{"compound": "LiSbS₂", "space_group": "Pnma, #62", "method": "rVV10", "volume [Å³/atom]": 23}
{"compound": "Ru₅NiAl₆", "space_group": "P4/mmm, #123", "method": "HSE06", "remark": "doubtful: it includes the strain energy of another functional's geometry", "formation energy [eV/atom]": -0.8}
{"compound": "ZrNbTi₂Ge₂", "space_group": "I4mm, #107", "method": "r2SCAN", "volume [Å³/atom]": 17}
{"compound": "rock-salt NaF", "method": "SCAN+rVV10", "volume [Å³/atom]": 12, "experiment": "volume = 12.49 Å³/atom (341 K, diffraction)"}
{"compound": "MoZnAl₂", "space_group": "I4/mmm, #139", "method": "r2SCAN", "remark": "doubtful", "resistivity from phonons at 300 K (in the basal plane) [μΩ cm]": 13.05, "resistivity from phonons at 300 K (along c) [μΩ cm]": 15.74, "electron-phonon coupling constant λ": 0.060, "electrons' mean free path at 300 K [nm]": 52.91}
{"compound": "TiVN", "space_group": "P4/nmm", "method": "MACE-MPA-0 (machine-learned potential)", "formation energy [eV/atom]": -1.2}
{"compound": "RhIr₂Mg₃", "space_group": "P4/mmm, #123", "method": "PBEsol", "volume [Å³/atom]": 15}
{"compound": "Mg₂CdHgSe₄", "space_group": "I-4, #82", "method": "AM05", "longitudinal speed of sound in a polycrystal [km/s]": 3.677, "transverse speed of sound in a polycrystal [km/s]": 1.654, "elastic Debye temperature [K]": 183.9}
{"compound": "ordered MgS₀.₈Te₀.₂", "space_group": "R3m, #160", "method": "r2SCAN", "remark": "without LO-TO splitting", "highest zone-center phonon frequency [cm-1]": 404}
{"compound": "PtCd₃", "space_group": "C2/m, #12", "method": "r2SCAN", "density of states within about 0.2 eV of the Fermi level [states/eV per atom]": 0.329, "mean Fermi velocity [10⁵ m/s]": 9.414}
{"compound": "Ga5AlSb6", "space_group": "Pmm2", "method": "HSE06", "computed band gap [eV]": 1.0}
{"compound": "NaCuC2", "space_group": "P4/mmm", "method": "PET-OMAD-S (machine-learned potential)", "volume [Å³/atom]": 17}
{"compound": "chalcopyrite MgSiAs₂", "system": "+1.6% biaxial strain in the (100) plane", "method": "PBEsol", "energy relative to the unstrained cell [meV/atom]": 3.114, "mean in-plane stress, positive in tension [GPa]": 1.335}
{"compound": "Y₂Si₃", "space_group": "Imm2, #44", "method": "PBEsol", "phonon-limited resistivity at 300 K [μΩ cm]": 51}
{"compound": "Al₂O₃", "space_group": "R3m, #160", "method": "PBEsol", "computed band gap [eV]": 4.1, "experiment": "Al2O3 (α, R-3c): band gap = 8.8 eV (300 K)"}
{"compound": "CsAlSe3", "space_group": "Cc", "system": "-0.8% biaxial strain in the (001) plane", "method": "HSE06", "lowest optical phonon at the zone centre (negative if imaginary) [cm⁻¹]": 22.64}
{"compound": "AuCu₂PS₄", "space_group": "I-42m, #121", "method": "PBEsol", "formation energy [eV/atom]": -0.2}
{"compound": "NiAuAgIn", "space_group": "I-4m2, #119", "method": "HSE06", "computed band gap [eV]": 0.0}
{"compound": "Cs₂PbF₂At₂", "space_group": "I4/mmm, #139", "system": "at 1.5 GPa", "method": "PBEsol", "volume [Å³/atom]": 32}
{"compound": "IrNiSi", "space_group": "P4₂/mmc, #131", "method": "PBEsol", "bulk modulus [GPa]": 233}
{"compound": "CoPb2", "space_group": "I4/mcm", "system": "on the lattice of CoSn2", "method": "PBEsol", "mean distance to the nearest neighbour [Å]": 2.701, "mean distance from the Pb site to its 15 nearest neighbours [Å]": 3.121}
{"compound": "Lu₃BiSb₂O₆", "space_group": "C2/m, #12", "method": "r2SCAN", "remark": "doubtful: the k-mesh, or the interpolation on it, may be too coarse", "lattice constant a [Å]": 5.878, "lattice constant b [Å]": 10.27}
{"compound": "Mg5CdTeS2Se3", "space_group": "Pmm2", "method": "vdW-DF2", "energy of mixing from Mg5CdS3Se3 and Mg5CdTe3Se3 in the Pmm2 structure [meV/atom]": 23.41}
{"compound": "InBiO4", "space_group": "Cmmm", "method": "r2SCAN", "remark": "doubtful: two programs disagree under PBEsol", "lowest optical phonon at the zone centre (negative if imaginary) [cm⁻¹]": 72.28}
{"compound": "KTaF6", "space_group": "Fm-3m", "method": "LDA", "lowest optical phonon at the zone centre (negative if imaginary) [cm⁻¹]": 12.36}
{"compound": "ZnN₆", "space_group": "C2, #5", "method": "PET-OMat-S (machine-learned potential)", "bulk modulus [GPa]": 13}
{"compound": "BSe", "space_group": "P63mc", "method": "HSE06", "remark": "doubtful: it includes the strain energy of another functional's geometry", "formation energy [eV/atom]": 0.8}
{"compound": "Zr₂PdSi₂", "space_group": "Immm, #71", "method": "HSE06", "computed band gap [eV]": 0.0}
{"compound": "Fe₂CrCSn", "space_group": "P4/mmm, #123", "system": "-3% uniaxial strain along [001]", "method": "r2SCAN+SOC", "net magnetic moment [μB/atom]": 1.2}
{"compound": "ordered In₀.₁₂₅Al₀.₈₇₅N", "space_group": "P3m1, #156", "method": "PET-OMAD-S (machine-learned potential)", "volume [Å³/atom]": 11}
{"compound": "Ca₂RuN₂", "space_group": "I4/mmm, #139", "method": "PET-MAD-S 1.6 (machine-learned potential)", "volume [Å³/atom]": 16}
{"compound": "ScBiSbInO₆", "space_group": "R3, #146", "method": "TASK", "computed smallest direct gap [eV]": 4.561}